How well do first-principles methods describe C20H18N2O2S2 (P-1)?

Volume. In the lab it is 9.63 Å³/atom (100 K, diffraction). Calculations give 9.27 Å³/atom with r2SCAN+rVV10.